LuWAs3 in R-3c
functional: PET-OMAD-S (machine-learned potential)
V/N: 20.5 Å3/atom

NbMo3S8 in P-6m2
functional: WC
remark: doubtful: it includes the strain energy of another functional's geometry
E_form: -1.09 eV atom⁻¹

Bi2MnTe4, 2D sheet
functional: PBEsol
largest atomic spin magnetic moment: 4.049 μB

half-Heusler GePtTi
functional: r2SCANh
computed band gap: 1.64 eV

K2NbO6Ta in P4mm, no. 99, -0.75% uniaxial strain along [100]
functional: PBE
cell length c: 8.259 Å
volumetric mass density: 5.637 g/cm3
average nearest-neighbour interatomic distance: 2.113 Å
min. O–1NN distance: 1.871 Å
longest O bond length in the first coordination shell: 2.013 Å
average transverse strain: 0.272 %

I2SSr2 in Ibam, no. 72
functional: PBE
E_form: -1.86 eV atom⁻¹

WMnB8 in P2/m
functional: PET-OMat-S (machine-learned potential)
Hill shear modulus: 204.5 GPa
modulus of elasticity (Hill average): 477.0 GPa

Hf2Si4TiV in Pmmm, no. 47
functional: PBEsol
density of states N(E) averaged over approximately EF ± 0.2 eV: 0.568 states/eV per atom

t-Te, +1.5% biaxial strain in the (0001) plane
functional: PBE+D3(BJ)
remark: without LO-TO splitting
highest phonon wavenumber at q = 0 (without LO–TO splitting): 129 cm^-1
experiment: unstrained Te (P3221): highest zone-centre phonon 141 cm⁻¹ (Raman at room temperature)

Ba2O4Sn in I4/mmm, no. 139
functional: CHGNet 0.3.0 (machine-learned potential)
C44: 32.79 GPa
Voigt-Reuss-Hill Poisson ratio ν_VRH: 0.308
polycrystalline longitudinal sound velocity: 4.758 km/s
polycrystalline transverse sound velocity: 2.507 km/s
θD from the mean sound velocity: 324.0 K

rocksalt HfN in Fm-3m, no. 225
functional: PW91
C44: 118.8 GPa
Voigt-Reuss-Hill Poisson ratio ν_VRH: 0.257
polycrystalline longitudinal sound velocity: 5.937 km/s
polycrystalline transverse sound velocity: 3.395 km/s
θD from the mean sound velocity: 494.6 K
experiment: C44 150 GPa (rock salt), Poisson's ratio 0.25 (cubic), Debye temperature 421 K (B1, calorimetric, computed per mole of metal atoms only, low-temperature specific heat)

NbO8V2W in Cmmm, no. 65
functional: LDA
remark: doubtful
density of states N(E) averaged over approximately EF ± 0.4 eV: 0.600 states/eV per atom
spin polarisation in the vicinity of the Fermi level: 10.20 %
largest atomic spin magnetic moment: 0.616 μB

Ba3In2O6 in I4/mmm, no. 139, +1.2% uniaxial strain along [001]
functional: HSE06
computed direct band gap: 2.911 eV

Mn3NV in Pm-3m, no. 221
functional: PBE
volumetric mass density: 7.362 g/cm3
average nearest-neighbour interatomic distance: 2.019 Å
unit-cell edge length a: 3.728 Å
mean distance between the manganese site and the 2 closest atoms: 1.864 Å

Al3In3P2Sb4 in P3m1, no. 156, at 1 GPa
functional: PBEsol
V/N: 28.3 Å3/atom

ZrGeO4 in P-4m2
functional: HSE06
computed direct band gap: 2.412 eV

CHfNTi in R3m, no. 160, on the lattice of HfZrCN
functional: r2SCAN
density of states N(E) averaged over approximately EF ± 0.2 eV: 0.342 states/eV per atom
mean Fermi velocity ⟨vF⟩: 5.969 10⁵ m/s

Co2Fe2NiPd3 in P2/m, no. 10, +1.6% biaxial strain in the (001) plane
functional: PBE
longest Co bond length in the first coordination shell: 2.714 Å
strain perpendicular to the (001) plane: -0.978 %

AuBiBr6Cs2 in P4/mmm, no. 123, at 1 GPa
functional: PBEsol
change in cell volume: -3.565 %

AgTl in P4/mmm, no. 123, on the lattice of AgCd
functional: PBE
density of states N(E) averaged over approximately EF ± 0.2 eV: 0.315 states/eV per atom

Hf2N5Ti2W in Imm2, no. 44
functional: PBEsol
density of states N(E) averaged over approximately EF ± 0.2 eV: 0.474 states/eV per atom

Al2NP in R3m, +2% biaxial strain in the (0001) plane
functional: HSE03
computed direct band gap: 0.202 eV

BaCa2OPb in P4/mmm, no. 123, +1% biaxial strain in the (100) plane, other dimensions held
functional: PBE
wavenumber of the lowest-lying optical phonon at the Brillouin zone centre (negative if imaginary): 37.60 cm^-1

Al2BP3 in C222, no. 21
functional: PET-OMAD-S (machine-learned potential)
energy difference ΔE with respect to the I-4m2 ordered configuration: -39.28 meV/atom

CSi7 in Amm2, no. 38, -1.2% biaxial strain in the (001) plane
functional: Tersoff (force field)
strain energy: 3.034 meV/atom
mean in-plane stress σ∥ (positive = tensile): -2.409 GPa

Se8VWZr2, 2D sheet
functional: r2SCAN
remark: not the ground state; doubtful
magnetic moment: 0.18 μ_B/atom

O4SSn, 2D sheet, -0.5% biaxial strain in its plane
functional: HSE06@PBE
computed band gap: 5.49 eV

TiNbCo4Al2 in P-4m2
functional: PET-OMat-S (machine-learned potential)
E_form: -0.30 eV atom⁻¹

Ge3Si7 in R3m, no. 160
functional: PET-OMat-S (machine-learned potential)
Hill shear modulus: 56.68 GPa
modulus of elasticity (Hill average): 136.7 GPa
C11: 160.5 GPa
C12: 40.60 GPa
C13: 31.10 GPa
C33: 169.5 GPa

H4K4NiPt in P4/mmm, no. 123, -1% uniaxial strain along [110]
functional: PBEsol
V/N: 19.3 Å3/atom

F3Lu in P-3m1, no. 164, at 4 GPa
functional: PBEsol
wavenumber of the lowest-lying optical phonon at the Brillouin zone centre (negative if imaginary): 143.7 cm^-1
one-third of the trace of the high-frequency dielectric tensor: 2.439
polarization-averaged long-wavelength refractive index: 1.562
birefringence (ne − no): 0.006
experiment: F3Lu (Pnma) at ambient pressure: electronic permittivity 2.453 (along c, 295 K, polarized infrared reflectance), refractive index 1.525 (at 589 nm)

paraelectric Bi2O9SrTa2 in I4/mmm, no. 139, at 6 GPa
functional: r2SCAN
V/N: 12.9 Å3/atom
experiment: Bi2O9SrTa2 (I4/mmm) at ambient pressure: volume 13.85 Å³/atom (diffraction)